Simulation summary

| crystal | space group | case | theory | remark | result | measured |
|---|---|---|---|---|---|---|
| GeH$_3$F$_2$NOS | P$\bar{1}$, triclinic | P = 0.5 GPa | r2SCAN+D3(BJ) | - | calculated smallest direct gap 5.892 eV | - |
| ZrPd$_6$Ga | Amm2, orthorhombic | (001) plane strained biaxially by +1% | DFT (PBEsol) | - | density of states within about 0.4 eV of the Fermi level 0.497 states/eV per atom; energy relative to the unstrained cell 2.853 meV/atom; mean in-plane stress, positive in tension 2.989 GPa | - |
| U$_4$ReOsAl$_6$ | P$\bar{3}$m1, trigonal | uniaxial [0001] strain of +3% | PET-OMat-S (machine-learned potential) | - | volume 18.4 Å³ per atom | - |
| Ti$_3$SnO$_8$ | P2, monoclinic | uniaxial [100] strain of +1.5% | rigid-ion Morse (force field) | - | volume 10.8 Å³ per atom | - |
| HfFe$_2$Al | Fm$\bar{3}$m, cubic | - | DFT (LDA) | - | density of states within about 0.2 eV of the Fermi level 1.172 states/eV per atom; mean Fermi velocity 2.079 10⁵ m/s | - |
| Sc3Pt | Cmcm | - | PET-OMat-S (machine-learned potential) | - | shear modulus (Hill average) 18.00 GPa; Young's modulus (Hill average) 49.79 GPa; Poisson's ratio (Hill average) 0.383; longitudinal speed of sound in a polycrystal 3.896 km/s; transverse speed of sound in a polycrystal 1.695 km/s; elastic Debye temperature 203.8 K | - |
| Rb$_2$CaSe$_2$O$_8$ | R$\bar{3}$m, rhombohedral | (0001) plane strained biaxially by -0.75% | DFT (r2SCAN) | - | energy relative to the unstrained cell 0.740 meV/atom; mean in-plane stress, positive in tension -0.747 GPa | - |
| Sn$_3$S$_5$Te | P3m1, trigonal | - | r2SCAN+rVV10 | - | formation energy -0.46 eV per atom | - |
| Pt$_2$CoAl$_3$ | P4/mmm, tetragonal | - | r2SCAN-L | - | volume 13.5 Å³ per atom | - |
| In$_3$CuAl$_3$Ge$_2$ | P$\bar{6}$2m, hexagonal | - | DFT (LDA) | - | density of states within about 0.2 eV of the Fermi level 0.443 states/eV per atom | - |
| L21 Cu$_2$MnSn | - | two-up, two-down spin sequence | TM | - | net magnetic moment 0.00 μB per atom | Cu2MnSn (Fm-3m): saturation moment per atom 1.02 μB (printed as average moment per Mn atom) |
| C26H16O2 | P21/c | - | r2SCAN+D3(BJ) | - | volume 9.6 Å³ per atom | volume 10.26 Å³/atom (296 K, diffraction) |
| CsTiI$_3$ | P6$_3$/mmc, hexagonal | (10$\bar{1}$0) plane strained biaxially by +2% | PBEsol+SOC | - | net magnetic moment 0.28 μB per atom | - |
| Mg$_4$Se$_2$I$_3$Br | Cm, monoclinic | - | EV93 | doubtful | mean electron effective mass 0.41 electron masses | - |
| h-tungsten trioxide | P6/mmm, hexagonal | (11$\bar{2}$0) plane strained biaxially by -1% | MS-PBEl | - | mean electron effective mass 0.26 electron masses | unstrained WO3 (P21/c): electron mass 0.9 m_e (298 K, approximate value) |
| LaNi2S4 | I41/a | spins ferromagnetic | hybrid DFT (HSE06) | - | net magnetic moment 0.14 μB per atom | - |
| Co$_3$Pt$_4$Cu$_5$ | P3m1, trigonal | +1.5% axial strain along [11$\bar{2}$0] at fixed cross-section | PET-OMat-S (machine-learned potential) | - | energy relative to the unstrained cell 2.742 meV/atom; uniaxial stress, positive in tension 4.318 GPa | - |
| C$_2$As$_2$F$_{12}$N$_2$Te$_4$ | P2$_1$/c, monoclinic | P = 2 GPa | DFT (LDA) | doubtful | hole mass (harmonic mean over directions) 3.082 m_e | - |
| ScRuCuSn | F$\bar{4}$3m, cubic | - | DFT (PBEsol) | - | density of states within about 0.2 eV of the Fermi level 0.680 states/eV per atom; mean Fermi velocity 4.246 10⁵ m/s; shear modulus (Hill average) 39.16 GPa; Young's modulus (Hill average) 108.0 GPa; elastic constant C11 170.4 GPa; elastic constant C12 136.8 GPa | - |
| lutetium polonide | R$\bar{3}$m, rhombohedral | - | DFT (PBEsol) | - | density of states within about 0.4 eV of the Fermi level 0.607 states/eV per atom; shear modulus (Hill average) 24.49 GPa; Young's modulus (Hill average) 64.21 GPa; elastic constant C11 92.07 GPa; elastic constant C12 29.75 GPa; elastic constant C13 49.00 GPa | - |
| zirconium silicate | I4$_1$/amd, tetragonal | (110) plane strained biaxially by +2% | HLE17 | - | calculated band gap 4.82 eV | unstrained ZrSiO4 (I41/amd): band gap 7.1 eV (estimate from synchrotron-excited luminescence spectra) |
| TlSbP$_2$S$_6$ | P2$_1$, monoclinic | - | GLLB-SC | - | hole mass (harmonic mean over directions) 1.312 m_e | - |
| C$_3$H$_3$BrN$_2$O$_3$ | P2$_1$/m, monoclinic | - | r2SCAN+D3(BJ) | - | formation energy -0.12 eV per atom | - |
| MnCr$_6$Al$_6$ | Immm, orthorhombic | fixed MnCr$_6$Ga$_6$ cell | DFT (LDA) | - | density of states within about 0.4 eV of the Fermi level 0.878 states/eV per atom; largest spin moment on one atom 3.059 μB | - |